Calculated properties

Compound	Symmetry	System	Method	Remark	Result	experiment
ZrGe2O6	P42/mnm	-	r²SCAN+rVV10	-	density ρ 5.89 g/cc; energy relative to competing phases 130 meV per atom; E_coh per atom 5.89 eV atom⁻¹	-
MnIr2	Cm	(310) surface	r²SCAN+rVV10	-	surface energy 2.9 J m-2	-
Mg3Ni2Ga	Fd-3m	-	r²SCAN+DMFT at 600 K with a fixed double counting	with mostly assumed scattering	κ_e(600 K) from paramagnetic DMFT 43.3 W/m·K	-
HfBi	Cmcm	-	r²SCAN	-	formation enthalpy -0.2 eV atom⁻¹	-
wurtzite indium bismuthide	-	-	HSE06+D3	-	computed energy gap 0.0 eV	-
Tm4NiHg	F-43m	(331)-oriented surface, non-spin-polarized	r²SCAN	-	surface energy 1.3 J m-2	-
Pb3CdNb2O9	Cm	-	r²SCAN	-	computed energy gap 3.1 eV	-
HfCoGe	Pnma	-	r²SCAN	-	largest atomic magnetic moment 1.01 μB; magnetization 0.24 T; absolute DOS spin polarization at E_F 18 %; min(E_non-FM) − E_FM 9 meV per magnetic atom	-
MgCd4Se5	I-4	-	G0W0@r²SCAN (with r²SCAN's spin-orbit coupling added)	-	computed smallest direct gap from G0W0 with spin-orbit coupling 2.13 eV; computed energy difference between the lowest direct and fundamental quasiparticle gaps (G₀W₀ including spin–orbit coupling) 0.00 eV	-
Bi3SbO7	P-1	-	r²SCAN	-	bulk modulus B 83 GPa	-
Sc2Cu5Al5	P-6m2	-	r²SCAN	-	density ρ 5.03 g/cc; energy relative to competing phases 81 meV per atom; E_coh per atom 4.13 eV atom⁻¹; total density of states (TDOS) at E_F 0.52 per eV per atom	-
barium pentatitanate	P21/c	-	r²SCANh	-	computed lowest direct bandgap 4.04 eV; computed band gap including spin-orbit coupling 4.04 eV; density ρ 4.59 g/cc; energy relative to competing phases 2 meV per atom	density = 4.58 g/cm³ (monoclinic, calculated from X-ray cell)
Gd2Au3In5	Cmc21	-	r²SCAN	the magnetic order is undecided	largest atomic magnetic moment 7.15 μB; magnetization 0.01 T; absolute DOS spin polarization at E_F 1 %; min(E_non-FM) − E_FM -7 meV per magnetic atom	-
Ca3Nb2O8	R-3m	-	r²SCANh	-	computed energy gap 5.7 eV	-
LaScSi	I4/mmm	-	r²SCAN, with independent particles	-	imaginary part of the film's refractive index at 248 nm 1.98; thin-film refractive index (n) at λ = 248 nm 2.08	-
SrCuGe	P-6m2	(0001)-oriented surface	r²SCAN	-	vacuum work function 1.7 eV	-
FeGa2Al6	P-1	wavelength: 555, thickness: 10	r²SCAN, for the best-conducting or the mean polarisation	-	lowest plasmon energy (best-conducting or mean polarization) 15.91 eV	-
BaZnMoF7	P21/c	-	r²SCAN	-	V/N 14 Å³/atom	-
chalcopyrite AIS	-	(312)-oriented surface	r²SCAN+rVV10	-	surface energy 0.7 J m-2	-
MgPd5Te	P4/mmm	(113)-oriented surface	r²SCAN	-	surface energy 1.2 J m-2	-
CaZn2O3	Cmc21	temperature: 300, mass of: Ca, mass: 24.3	Boltzmann equation in r²SCAN, with Ca's mass set to 24.3	-	orientation-averaged phonon thermal conductivity at room temperature from the Boltzmann transport equation using r²SCAN and a modified mass for one element 8.89 W/m·K; phonon thermal conductivity κ_ph in the highest-κ direction at room temperature, from the Boltzmann equation with r2SCAN and a modified mass for one element 10.99 W/m·K; lowest directional κ_L at room temperature (r2SCAN, phonon BTE, mass of one element altered) 7.02 W/m·K; ratio of κ_ph along the most conductive direction to that along the least conductive at room temperature with one element assigned a different mass (Boltzmann transport, r²SCAN meta-GGA) 1.57; orientationally averaged lattice thermal conductivity κ_l at room temperature with monoisotopic elements and mass substitution on one species (Peierls–Boltzmann equation, r2SCAN) 9.12 W/m·K; average frequency-normalised phonon broadening at room temperature from Boltzmann transport in r2SCAN with a modified mass for one element 2.14 %	-
AgMgGaSe3	Cm	-	r²SCAN+rVV10	-	computed energy gap 0.7 eV	-
Ni2GaO4	Fd-3m	-	r²SCAN	-	density ρ 6.07 g/cc; energy relative to competing phases 15 meV per atom; E_coh per atom 4.84 eV atom⁻¹; total density of states (TDOS) at E_F 0.45 per eV per atom	-
Ba3Hg4Pb7	C2/m	-	r²SCAN	-	bulk modulus B 36 GPa	-
Li2PdIn	F-43m	-	r²SCAN	-	energy width of the hyperbolic regime 0.00 eV; C* 25; CIELAB L* 92; a* (CIE 1976 L*a*b*) -4; yellowness (b*) 24; lowest principal plasma energy 7.34 eV	-
CaAu3Ge	P4/nmm	-	r²SCAN+rVV10	-	total magnetic moment per atom 0.0 Bohr magnetons per atom	-
Hf3P	P42/n	(120)-oriented surface	r²SCAN	-	surface energy 2.1 J m-2	-
Y3BiSe2	P-3m1	-	r²SCAN	-	V/N 26 Å³/atom	-
VF3	R-3c	-	r²SCAN	-	V/N 13 Å³/atom	volume = 12.95 Å³/atom (diffraction)
Rb2NiAuO4	Amm2	(010)-oriented surface	r²SCAN	-	surface energy 0.2 J m-2	-
LaScZn4	P6/mmm	-	r²SCAN	-	formation enthalpy -0.4 eV atom⁻¹	-
BiTeS	C2/m	-	r²SCAN+rVV10	-	formation enthalpy -0.3 eV atom⁻¹	-